Computed values

Formula; Space group; Case; Method; Curie-Weiss temperature by the fit to orders [K]; Magnon bandwidth by the fit to orders [meV]; experiment
CrSBr; F-43m; transition: Curie; r2SCAN+rVV10 fit to orders; 215; 56; CrSBr (Pmmn): highest magnon energy 45 meV (roughly, by inelastic neutron scattering, on single crystals)